According to r2SCAN, Ti<sub>4</sub>GeC<sub>3</sub> MAX phase (remark: metallic, and in good metals electrons carry most of the heat) has an electronic part of the thermal conductivity at 300 K derived from the electrical resistivity via the W–F law of 36 W/(m K), a Pugh's ductility index (B/G) of 1.32, a longitudinal wave speed c<sub>L</sub> of 8.73 km s⁻¹, a transverse speed of sound of 5.36 km s⁻¹, an average acoustic velocity of 5.92 km s⁻¹, a Debye temperature θ<sub>D</sub> of 775 K and a minimum lattice contribution to the thermal conductivity of 2.1 W/(m K).

According to r2SCAN, MgCrPd<sub>6</sub> (P4/mmm) (remark: metallic, and in good metals electrons carry most of the heat) has an electronic thermal conductivity at 300 K from the Wiedemann–Franz law (PBEsol) of 27 W/(m K), a Pugh's ductility index (B/G) of 2.89, a longitudinal wave speed c<sub>L</sub> of 4.77 km s⁻¹, a transverse speed of sound of 2.32 km s⁻¹, an average acoustic velocity of 2.61 km s⁻¹, a Debye temperature θ<sub>D</sub> of 315 K and a minimum lattice contribution to the thermal conductivity of 0.86 W/(m K).

According to r2SCAN, MnCu<sub>3</sub> (I4/mmm) (remark: metallic, and in good metals electrons carry most of the heat) has an electronic thermal conductivity at 300 K from the Wiedemann–Franz law (PBEsol) of 180 W/(m K), a Pugh's ductility index (B/G) of 2.44, a longitudinal wave speed c<sub>L</sub> of 5.10 km s⁻¹, a transverse speed of sound of 2.63 km s⁻¹, an average acoustic velocity of 2.94 km s⁻¹, a Debye temperature θ<sub>D</sub> of 380 K and a minimum lattice contribution to the thermal conductivity of 1.1 W/(m K).

At the r2SCAN level, DyRh2Si2 (I4/mmm) (remark: metallic, and in good metals electrons carry most of the heat) shows an electronic part of the thermal conductivity at 300 K derived from the electrical resistivity via the W–F law of 40 W/(m K), a Pugh's ductility index (B/G) of 1.73, a longitudinal wave speed c<sub>L</sub> of 5.84 km s⁻¹, a transverse speed of sound of 3.34 km s⁻¹, an average acoustic velocity of 3.71 km s⁻¹, a Debye temperature θ<sub>D</sub> of 437 K and a minimum lattice contribution to the thermal conductivity of 1.1 W/(m K).

At the r2SCAN level, IrAuSn<sub>2</sub> (P-3m1) (remark: metallic, and in good metals electrons carry most of the heat) shows an electronic part of the thermal conductivity at 300 K derived from the electrical resistivity via the W–F law of 56 W/(m K), a Pugh's ductility index (B/G) of 3.03, a longitudinal wave speed c<sub>L</sub> of 3.78 km s⁻¹, a transverse speed of sound of 1.81 km s⁻¹, an average acoustic velocity of 2.03 km s⁻¹, a Debye temperature θ<sub>D</sub> of 219 K and a minimum lattice contribution to the thermal conductivity of 0.54 W/(m K).

According to r2SCAN, Au4Al (P213) (remark: metallic, and in good metals electrons carry most of the heat) has an electronic part of the thermal conductivity at 300 K derived from the electrical resistivity via the W–F law of 15 W/(m K), a Pugh's ductility index (B/G) of 7.57, a longitudinal wave speed c<sub>L</sub> of 3.24 km s⁻¹, a transverse speed of sound of 1.09 km s⁻¹, an average acoustic velocity of 1.24 km s⁻¹, a Debye temperature θ<sub>D</sub> of 143 K and a minimum lattice contribution to the thermal conductivity of 0.46 W/(m K).

At the r2SCAN level, Zr<sub>3</sub>Rh<sub>2</sub>In<sub>3</sub> (P-62m) (remark: metallic, and in good metals electrons carry most of the heat) shows an electronic part of the thermal conductivity at 300 K derived from the electrical resistivity via the W–F law of 26 W/(m K), a Pugh's ductility index (B/G) of 2.14, a longitudinal wave speed c<sub>L</sub> of 4.93 km s⁻¹, a transverse speed of sound of 2.64 km s⁻¹, an average acoustic velocity of 2.95 km s⁻¹, a Debye temperature θ<sub>D</sub> of 324 K and a minimum lattice contribution to the thermal conductivity of 0.77 W/(m K).

According to r2SCAN, CsCl-type ScAl (remark: metallic, and in good metals electrons carry most of the heat) has an electronic part of the thermal conductivity at 300 K derived from the electrical resistivity via the W–F law of 50 W/(m K), a Pugh's ductility index (B/G) of 1.74, a longitudinal wave speed c<sub>L</sub> of 6.81 km s⁻¹, a transverse speed of sound of 3.88 km s⁻¹, an average acoustic velocity of 4.32 km s⁻¹, a Debye temperature θ<sub>D</sub> of 481 K and a minimum lattice contribution to the thermal conductivity of 1.1 W/(m K).

According to r2SCAN, TiMo2Al (F-43m) (remark: metallic, and in good metals electrons carry most of the heat) has an electronic part of the thermal conductivity at 300 K derived from the electrical resistivity via the W–F law of 10 W/(m K), a Pugh's ductility index (B/G) of 4.25, a longitudinal wave speed c<sub>L</sub> of 5.96 km s⁻¹, a transverse speed of sound of 2.52 km s⁻¹, an average acoustic velocity of 2.85 km s⁻¹, a Debye temperature θ<sub>D</sub> of 341 K and a minimum lattice contribution to the thermal conductivity of 0.98 W/(m K).

According to r2SCAN, Co<sub>4</sub>Pt<sub>5</sub> (I4/mmm) (remark: metallic, and in good metals electrons carry most of the heat) has an electronic thermal conductivity at 300 K from the Wiedemann–Franz law (PBEsol) of 96 W/(m K), a Pugh's ductility index (B/G) of 2.52, a longitudinal wave speed c<sub>L</sub> of 4.56 km s⁻¹, a transverse speed of sound of 2.32 km s⁻¹, an average acoustic velocity of 2.60 km s⁻¹, a Debye temperature θ<sub>D</sub> of 325 K and a minimum lattice contribution to the thermal conductivity of 0.90 W/(m K).

At the r2SCAN level, Co3Ir (Imm2) (remark: metallic, and in good metals electrons carry most of the heat) shows an electronic thermal conductivity at 300 K from the Wiedemann–Franz law (PBEsol) of 43 W/(m K), a Pugh's ductility index (B/G) of 2.36, a longitudinal wave speed c<sub>L</sub> of 5.34 km s⁻¹, a transverse speed of sound of 2.78 km s⁻¹, an average acoustic velocity of 3.11 km s⁻¹, a Debye temperature θ<sub>D</sub> of 407 K and a minimum lattice contribution to the thermal conductivity of 1.2 W/(m K).

At the r2SCAN level, LaNiSi (I41md) (remark: metallic, and in good metals electrons carry most of the heat) shows an electronic part of the thermal conductivity at 300 K derived from the electrical resistivity via the W–F law of 6.4 W/(m K), a Pugh's ductility index (B/G) of 2.82, a longitudinal wave speed c<sub>L</sub> of 4.82 km s⁻¹, a transverse speed of sound of 2.37 km s⁻¹, an average acoustic velocity of 2.66 km s⁻¹, a Debye temperature θ<sub>D</sub> of 289 K and a minimum lattice contribution to the thermal conductivity of 0.71 W/(m K). Measurements on it find a Debye temperature of 230 K (polycrystal, calorimetric, T³ term of the low-temperature heat capacity).

At the r2SCAN+rVV10 level, Nd5Sb3 (P63/mcm) (remark: metallic, and in good metals electrons carry most of the heat) shows an electronic thermal conductivity at 300 K from the Wiedemann–Franz law (r2SCAN) of 10 W/(m K), a Pugh's ductility index (B/G) of 1.82, a longitudinal wave speed c<sub>L</sub> of 3.92 km s⁻¹, a transverse speed of sound of 2.21 km s⁻¹, an average acoustic velocity of 2.46 km s⁻¹, a Debye temperature θ<sub>D</sub> of 235 K and a minimum lattice contribution to the thermal conductivity of 0.48 W/(m K).

According to r2SCAN, Hf2GeAs3 (P-4m2) (remark: metallic, and in good metals electrons carry most of the heat) has an electronic thermal conductivity at 300 K from the Wiedemann–Franz law (PBEsol) of 22 W/(m K), a Pugh's ductility index (B/G) of 2.18, a longitudinal wave speed c<sub>L</sub> of 4.47 km s⁻¹, a transverse speed of sound of 2.39 km s⁻¹, an average acoustic velocity of 2.67 km s⁻¹, a Debye temperature θ<sub>D</sub> of 300 K and a minimum lattice contribution to the thermal conductivity of 0.73 W/(m K).

At the r2SCAN level, Ta<sub>2</sub>W<sub>3</sub>Mo<sub>4</sub> (P-3m1) (remark: metallic, and in good metals electrons carry most of the heat) shows an electronic part of the thermal conductivity at 300 K derived from the electrical resistivity via the W–F law of 110 W/(m K), a Pugh's ductility index (B/G) of 2.19, a longitudinal wave speed c<sub>L</sub> of 5.47 km s⁻¹, a transverse speed of sound of 2.92 km s⁻¹, an average acoustic velocity of 3.26 km s⁻¹, a Debye temperature θ<sub>D</sub> of 384 K and a minimum lattice contribution to the thermal conductivity of 0.98 W/(m K).

According to r2SCAN, gamma titanium aluminide (remark: metallic, and in good metals electrons carry most of the heat) has an electronic part of the thermal conductivity at 300 K derived from the electrical resistivity via the W–F law of 44 W/(m K), a Pugh's ductility index (B/G) of 1.50, a longitudinal wave speed c<sub>L</sub> of 7.49 km s⁻¹, a transverse speed of sound of 4.45 km s⁻¹, an average acoustic velocity of 4.92 km s⁻¹, a Debye temperature θ<sub>D</sub> of 580 K and a minimum lattice contribution to the thermal conductivity of 1.4 W/(m K).